Simulation summary

According to PBE, SrFe2Si9 (C2/c) has a magnetic moment per atom of 0.00 μB per atom.

According to PBE, HoCo9Si2 (I41/amd) has a volume per atom of 12.1 Å^3/atom.

At the PET-OMat-S (machine-learned potential) level, B20 CoSi shows a K0 of 218 GPa. When CoSi (P213) is measured, the bulk modulus is 207 GPa.

According to PBE+D3(BJ), ordered W0.75Mo0.25Se0.5Te1.5 (Pm) has a formation enthalpy of -0.22 eV atom⁻¹.

According to PET-OMAD-S (machine-learned potential), PtTaRu2 (Fm-3m) has a formation enthalpy of -0.05 eV atom⁻¹.

According to r2SCAN, ordered HgS0.5Se0.5 (P3m1) has a VRH shear modulus G of 13.81 GPa, a polycrystalline Young's modulus (Hill) of 38.14 GPa, a C11 of 72.56 GPa, a C12 of 46.69 GPa, a C13 of 38.91 GPa and a C33 of 85.71 GPa.

According to PBEsol, Ba3RhNbO7 (I4mm) has a formation enthalpy of -2.49 eV atom⁻¹.

At the PBE level, spinel Co3O4 (+4.5% equibiaxial strain in (001)) (remark: doubtful) shows a volume per atom of 9.3 Å^3/atom. In the lab, unstrained Co3O4 (Fd-3m) shows a volume of 9.37 Å³/atom (diffraction).

At the LDA level, V2NbN3 (P-6) (+1.5% biaxial strain in the (0001) plane) shows a volume per atom of 9.9 Å^3/atom.

At the PBE+U level, Gd5Ni9As4P3 (P-6) shows a largest atomic spin magnetic moment of 6.900 μB.

According to PBE, InCrCN (P4/mmm) has a formation enthalpy of 0.77 eV atom⁻¹.

According to PBE, FeCoGeSi (P21) ((001) in-plane biaxial strain of +1.5%, no out-of-plane cell relaxation) has an average nearest-neighbor distance ⟨dNN⟩ of 2.341 Å, a minimum first-shell coordination distance d_min of Si of 2.320 Å and a d_max from Si to its first coordination shell of 2.900 Å.

At the LDA level, LaY4N5 (R-3m) (remark: doubtful: the gap is so narrow that the bands may be crossed or inverted) shows a calculated Eg^dir of 0.215 eV.

According to PBE, Cd2WGeO6 (R3) has a volume per atom of 13.4 Å^3/atom.

According to GW (G0W0 from PBEsol), anatase TiO2 (I41/amd) (-2% uniaxial strain along [110]) has a calculated band gap of 3.77 eV. In the lab, unstrained TiO2 (anatase, I41/amd) shows a band gap of 3.2 eV.

According to PBE, FeVS2Se2 (P-6m2) has a near-Fermi-level density of states (DOS, window half-width ≈ 0.2 eV) of 0.521 states/eV per atom, a spin polarization P close to the Fermi level of -33.85 % and a largest atomic spin magnetic moment of 1.309 μB.

At the PBE level, NiFe (C2/m) (-3% uniaxial strain parallel to [010]) shows a magnetic moment per atom of 1.60 μB per atom. When unstrained NiFe (alloy, Fm-3m) is measured, the saturation moment per atom is 1.64 μB (magnetic induction).

According to HSE06, PbZnSe2 (P-6m2) has a calculated Eg^dir of 0.607 eV.

At the PBE level, Ni4B3 (C2/c) (-3% equibiaxial strain in (100)) shows an a of 6.548 Å, a lattice parameter b of 4.747 Å, a cell parameter along the c axis of 7.612 Å, a volumetric mass density of 7.692 g/cc, an average nearest-neighbor distance ⟨dNN⟩ of 1.953 Å and a minimum first-shell coordination distance d_min of B of 1.847 Å. Measurements on Ni4B3 (C2/c) find a = 6.428, b = 4.88, c = 7.819 Å (crystal structure refinement, on the paper's own axes). Measurements on unstrained Ni4B3 (monoclinic, C2/c) find a density of 7.43 g/cm³ (theoretical density from lattice).

According to PBE, Pb2AlNbO6 (P4/mmm) (remark: doubtful: it includes the strain energy of another functional's geometry) has a formation enthalpy of -2.25 eV atom⁻¹.

According to PET-OMat-S+D3(BJ) (machine-learned potential), a sheet of SnPtS4 (+1% biaxial strain in its plane) has a strain-induced change in total energy of 2.277 meV atom⁻¹ and a mean in-plane 2D stress (positive = tensile) of 0.960 N/m.

According to PET-OMat-S (machine-learned potential), Al6N5Sb (Cm) has a volume per atom of 13.0 Å^3/atom.

According to PBEsol, ZrMoCN (P3m1) (-1.5% uniaxial strain parallel to [0001]) has a volume per atom of 11.3 Å^3/atom.

At the PBE level, CuAu-ordered In0.5Ga0.5P (P-4m2) shows a formation enthalpy of -0.30 eV atom⁻¹.